Simulation summary

formula, symmetry, case, functional, volume [Å³ per atom], experiment
Al3BP3N, "Pmm2, #25", -, PET-OMat-S (machine-learned potential), 15.8, -
MgCdTe2, P-4m2, +2.4% biaxial strain in the (001) plane, PET-OMAD-S+D3(BJ) (machine-learned potential), 32.8, -
HfIrPtAu, Pmmm, -, PBEsol, 16.0, -
rock-salt InSe, Fm-3m, -, r2SCAN, 25.3, -
Al4NiSi, "P4/mmm, #123", -, SCAN+rVV10, 16.1, -
TaSc3O, "Pm-3m, #221", -, LDA, 16.2, -
Al3PtRhRu, "Amm2, #38", "biaxial ε∥ = -1.5%, (001) plane", PBEsol, 13.2, -
SrSi2, "P4/nmm, #129", -, LDA, 22.3, SrSi2 (P4332): volume 23.04 Å³/atom (diffraction)
Hg4SeSPo2, I-4, -, optB88-vdW, 34.7, -
WMoSe4, Cm, at 6 GPa, GFN1-xTB (tight binding), 17.6, -
CuLuGe, "P6_3mc, #186", -, HSE06, 18.1, -
Ni2PtSi, "I4/mcm, #140", -, MACE-MPA-0 (machine-learned potential), 12.2, -
AlGaIn3Sb5, "Cm, #8", -, HSE06, 32.6, -
InSn2Au, "I4/mmm, #139", -, AM05, 23.2, -
MoKCs2BrF5, "I4mm, #107", "biaxial ε∥ = -3%, (001) plane", GAM, 25.2, -
Li3ClI2, "Imm2, #44", -, r²SCAN+SOC, 28.3, -
FeSi2, P4/mmm, -, optB88-vdW, 12.8, volume 12.47 Å³/atom (diffraction)
SnPb2Se3, P-3m1, -, SevenNet-l3i5 (machine-learned potential), 29.4, -
Tl2SBr5Cl, "I4mm, #107", -, r2SCAN, 29.7, -
Ni3Ir2Co4, "C2/m, #12", -, vdW-DF2, 12.8, -
GaInNa2Se4, "I-4, #82", 1.5 GPa, HSE06, 27.2, -
CsMgZnBO3Br2, R3, -, mBEEF, 25.6, -
InPt2Ba, "R-3m, #166", -, optB88-vdW, 25.8, -
Au2NaRbSeS, "Amm2, #38", -, PBE0, 30.4, -
Pb2ZnMgAs4, "I-4, #82", uniaxial strain ∥ [100]: -1.2%, PET-OMat-S (machine-learned potential), 28.9, -
CaNa2Cl4, "C2/m, #12", -, MACE-MPA-0 (machine-learned potential), 27.3, -
NiCN2, "Cmcm, #63", -, PET-OMat-S (machine-learned potential), 9.8, "NiCN2 (P63/mmc): volume 9.98 Å³/atom (293 K, diffraction)"
Ga2TeSSe, "Cc, #9", -, PBEsol, 28.1, -
Ca4PI5, "C2/m, #12", -, LDA, 33.1, -
rutile NbO2, P42/mnm, at 2.5 GPa, BLYP, 12.2, NbO2 (I41/a) at ambient pressure: volume 11.68 Å³/atom (diffraction)
AuLuSrS3, "Cmcm, #63", -, HSE06, 22.4, -
Si2GeS6, "Fdd2, #43", -, PBEsol, 25.8, -